Simulation summary

r²SCAN predicts that V_La^0 in sodium lanthanum osmium hydride NaLaOsH6 [F-43m, cubic] (La-rich) has an E_f of 8.8 eV.
HSE gives the titanium tin oxide TiSn2O4 [P42/mbc, tetragonal] a theoretical minimum vertical gap between the valence and conduction bands of 1.96 eV. When TiSn2O4 (P42/mbc) is measured, the band gap is 1.5 eV (powder, surface photovoltage spectroscopy).